ordered Al0.5In0.5N [Pm] by MS2 → calculated E_gap 1.88 eV; vs observed: Al0.5In0.5N (alloy, wurtzite, P63mc): optical gap 2.56 eV (film, sputtered on sapphire, degenerate n-type 10^20-10^21 cm-3, Burstein-Moss shifted)
Mn3Si [Pm-3m], on the lattice of Ni3Si by LDA → calculated E_gap 0.00 eV; vs observed: unstrained Mn3Si (Fm-3m): band gap 0 eV (a metal, no gap)
tetragonal BaTiO3 [P4mm], at 8 GPa by HSE06 → calculated E_gap 3.26 eV; vs observed: BaTiO3 (tetragonal, P4mm) at ambient pressure: band gap 3.2 eV (approximate)
ZrTi4N5 [R-3m], +1.6% biaxial strain in the (0001) plane by PBEsol → calculated E_gap 0.00 eV